Computed values

Within HSE06@PBE, aluminium nitride (P63/mmc, hexagonal) is found to have a calculated band gap of 2.92 eV. As measured, AlN (wurtzite, P63mc) has a band gap of 6.2 eV (300 K, direct).
SnTiBa2O6 (P4/mmm, tetragonal) was studied in SCAN, where its CBM effective mass equals 0.39 m₀.
PbSi3C3Sn (P3m1, trigonal) (under biaxial strain of +0.8% in the (0001) plane) was studied in rev-vdW-DF2, where its average volume per atom equals 15.5 Å³ per atom.
Cd3SSeTe (P3m1, trigonal) (under biaxial strain of +3% in the (0001) plane) was studied in PET-OMat-S (machine-learned potential), where its softest optical mode frequency at q = 0 (negative if unstable) equals 28.87 cm^-1.
barium dioxide (I41/amd, tetragonal) was studied in MACE-MPA-0 (machine-learned potential), where its average volume per atom equals 30.3 Å³ per atom. In the lab, BaO2 (I4/mmm) shows a volume of 16.52 Å³/atom (diffraction).
Within r²SCAN, VWHf2O8 (Cmmm, orthorhombic) (+2% (100) biaxial strain, out-of-plane dimension fixed) is found to have a total magnetic moment per atom of 0.25 μB/atom.
rock-salt indium(III) nitride (Fm-3m, cubic) was studied in GFN1-xTB (tight binding), where its bulk modulus equals 124 GPa. When it is measured, the bulk modulus is 163 GPa (rock-salt, high-pressure phase, zero-pressure value, energy-dispersive XRD).
Within r²SCAN, L10 MnGa (P4/mmm) (at 3 GPa) is found to have a softest optical mode frequency at q = 0 (negative if unstable) of 193.5 cm^-1.
ordered Ge0.875Si0.125 (Amm2, orthorhombic) was studied in GGA-PBEsol, where its cell length a equals 3.997 angstrom, its lattice parameter b equals 7.994 angstrom, its lattice constant c equals 11.30 angstrom, its volumetric mass density equals 4.934 g cm⁻³ and its average nearest-neighbor distance ⟨dNN⟩ equals 2.434 angstrom.
Within GGA-PBEsol, β-iron monoboride (Pnma, orthorhombic) (alternating spin-up and spin-down (010) planes) is found to have a mean density of states in a window of roughly ±0.2 eV centred on EF of 0.902 states/eV per atom, a largest local magnetic moment (spin contribution) of 0.983 Bohr magnetons and a ΔE relative to the FM-initialized calculation of 60.65 meV per Fe atom. As measured, FeB (Pnma) has an ordered moment of 1.1 μB (for Fe, 4 K, magnetisation).
Within GGA-PBEsol, Pd3Rb2Se4 (Fddd, orthorhombic) is found to have an average volume per atom of 26.3 Å³ per atom.
Within GGA-PBEsol, Pb2CGe (P3m1) is found to have an average volume per atom of 24.5 Å³ per atom.
alpha-tungstic oxide (P4/nmm, tetragonal) (under biaxial strain of +1.5% in the (001) plane) was studied in PET-OMat-S (machine-learned potential) (remark: doubtful), where its average volume per atom equals 14.8 Å³ per atom. As measured, unstrained WO3 (P4/nmm) has a volume of 13.83 Å³/atom (diffraction).
Within PBE+U, Cr3CdO7 (R-3, rhombohedral) is found to have an average volume per atom of 12.7 Å³ per atom.
rock-salt tin antimonide (-1% [001] uniaxial strain) was studied in r²SCAN (remark: without LO-TO splitting), where its top zone-centre optical mode equals 91 cm^-1.
Li2Fe3TeO8 (P63mc) (+1.5% biaxial strain in the (0001) plane) was studied in MACE-MPA-0 (machine-learned potential), where its average volume per atom equals 11.4 Å³ per atom.
Within GGA-PBE, Al3GaIn2N6 (P3m1, trigonal) is found to have a CBM effective mass of 0.17 m₀.
iron monoantimonide (Cmcm, orthorhombic) (under biaxial strain of +1% in the (001) plane) was studied in GGA-PBEsol, where its average volume per atom equals 17.0 Å³ per atom.
Within DFT-LDA, SnCdO2 (P4mm) (at 1.5 GPa) is found to have a calculated minimum direct band gap of 1.013 eV.
ordered Cd0.5Zn0.5O (Cm, monoclinic) (+2.25% [010]/[100] shear strain) was studied in WC, where its strain energy equals 0.358 meV per atom and its τ_shear equals 0.348 GPa.
Within MACE-MPA-0 (machine-learned potential), indium monobromide (Cmcm, orthorhombic) (cell parameters taken from InI) is found to have a softest optical mode frequency at q = 0 (negative if unstable) of -36.89 cm^-1.
MnSbSe2I (C2/m) (spins alternating (001) planes) was studied in GGA-PBEsol, where its largest local magnetic moment (spin contribution) equals 4.168 Bohr magnetons and its energy relative to the FM-initialized state equals -54.71 meV per Mn atom.
Within GGA-PBEsol, silver(I) phosphate (P-43n, cubic) is found to have a softest optical mode frequency at q = 0 (negative if unstable) of -48.37 cm^-1.
barium silicide (I41/amd, tetragonal) was studied in GGA-PBE, where its mean density of states in a window of roughly ±0.2 eV centred on EF equals 0.328 states/eV per atom.
Within RPBE, thallous chloride (Cmcm, orthorhombic) (remark: doubtful: it includes the strain energy of another functional's geometry) is found to have an energy per atom referenced to the CsCl-type structure of -35.66 meV per atom.
Within GGA-PBE, a 2D sheet of SnNb3Se2S6 (under an in-plane biaxial strain of +1.5%) is found to have a strain energy of 3.704 meV per atom and a mean in-plane 2D stress (positive = tensile) of 1.096 N/m.
Within DFT-LDA, ordered Sn0.25Si0.75O2 (R3m, rhombohedral) is found to have an E_form of -2.64 eV atom⁻¹.
Within GGA-PBEsol, LMP (Pnma, orthorhombic) (-3% [001] uniaxial strain) (remark: not the ground state) is found to have a cell length a of 10.49 angstrom, a lattice parameter b of 6.110 angstrom, a lattice constant c of 4.578 angstrom, a volumetric mass density of 3.552 g cm⁻³, an average nearest-neighbor distance ⟨dNN⟩ of 1.703 angstrom and a minimum first-shell distance around O of 1.529 angstrom. In experiments on LiMnPO4 (olivine, Pnma), a = 10.456 Å (powder XRD, on the paper's own axes). In experiments on unstrained LiMnPO4 (lithiophilite, Pnma), the density is 3.34 g/cm³ (printed as specific gravity).
Within PBEsol+D3, orthorhombic silicon(IV) selenide (remark: doubtful: it relaxed to a cell whose proportions differ from the given one's by over 8%) is found to have an average volume per atom of 25.6 Å³ per atom. As measured, it has a volume of 28.28 Å³/atom (diffraction).
Within GGA-PBEsol, ordered Ge0.5Si0.5O2 (P21/c, monoclinic) is found to have an average volume per atom of 8.0 Å³ per atom.
ordered CdS0.5Se0.5 (P3m1, trigonal) (-3.6% (0001) biaxial strain, out-of-plane dimension fixed) was studied in GGA-PBE, where its calculated band gap equals 0.72 eV.
Within GGA-PBEsol, Pt3Mg2O8 (P63mc, hexagonal) (remark: without LO-TO splitting) is found to have a top zone-centre optical mode of 659 cm^-1.